We ran r²SCAN+D3(BJ) on Sr2BaGe3O9 [P4/mmm] ((110) biaxial strain, ε = +1.5%) and found that its calculated E_g (direct) is 0.686 eV.
When VNbTa2O10 [Pm] is calculated with GGA-PBE, the cell volume per atom is 14 A^3/atom.
When Bi2O2Te [R3m] is calculated with HSE06@PBE, the calculated bandgap energy is 0.6 eV.
When ordered Ga0.5Al0.5P [P-4m2] is calculated with PET-OMAD-S (machine-learned potential), the c44 is 56.87 GPa, the VRH Poisson's ratio is 0.270, the Vickers hardness (empirical model) is 6.604 GPa, the longitudinal sound velocity v_l (polycrystalline) is 6.541 km/s, the aggregate shear-wave velocity V_S is 3.671 km/s and the Debye temperature from elastic constants is 445.9 K.
When HfO2 (phase not stated) is measured, the formation enthalpy is -271.1 kcal/mol (298 K). We ran GGA-PBE on HfO2 [Pca21] (remark: doubtful: it includes the strain energy of another functional's geometry) and found that its formation enthalpy is -3.6 eV/atom.
When Pb2KPCl2 [P-6m2] (pressure: 6 GPa) is calculated with GGA-PBEsol, the lowest zone-center optical phonon frequency (negative if imaginary) is 55.35 cm-1.
We ran r2SCAN meta-GGA on Hf2CSi [Pmmn] (pressure: 12 GPa) and found that its D(E) averaged from about 0.2 eV below to about 0.2 eV above E_F is 0.201 states/eV per atom.
When a two-dimensional (2D) nanosheet of BSb (biaxial in-plane strain ε = +2.4%) is calculated with revPBE, the ionization potential is 4.4 eV.
When Hg4Sn2S4TeSe [Amm2] is calculated with GGA-PBE, the cell volume per atom is 25 A^3/atom.
We ran GGA-PBEsol on Sn3HfO8 [I-42m] (in the unit cell of HfZr3O8) (remark: without LO-TO splitting) and found that its highest Γ-point phonon frequency is 715 cm-1.
We ran PBE+D3(BJ) on TiZrS2Se2 [P3m1] (remark: doubtful) and found that its Voigt–Reuss–Hill shear modulus is 26.85 GPa, its E_VRH is 65.34 GPa, its c11 is 116.5 GPa, its c12 is 28.56 GPa, its c13 is 11.60 GPa and its c33 is 47.65 GPa.
We ran DFT-LDA on SnZrPb2O6 [Cm] and found that its calculated E_g (direct) is 2.514 eV.
When ZnHg2MgO4 [Pmmm] is calculated with GGA-PBE, the D(E) averaged from about 0.2 eV below to about 0.2 eV above E_F is 0.154 states/eV per atom.
We ran PET-OMAD-S (machine-learned potential) on NiBiO3 [R3c] ((0001) biaxial strain, ε = -0.5%) and found that its cell volume per atom is 11 A^3/atom.
Experimentally, TiPbO3 (P4mm) has an electronic permittivity of 6.25 and a refractive index of 2.668 (ceramic, at 633 nm, 300 K, ellipsometry). We ran GGA-PBEsol on tetragonal TiPbO3 and found that its lowest zone-center optical phonon frequency (negative if imaginary) is 89.30 cm-1, its mean electronic dielectric constant ε_∞ is 7.190, its directionally averaged long-wavelength refractive index is 2.682 and its birefringence n_∥ − n_⊥ relative to the optic axis is -0.111.
We ran GGA-PBE on Cd3PSb [Cmme] and found that its formation enthalpy is 0.1 eV/atom.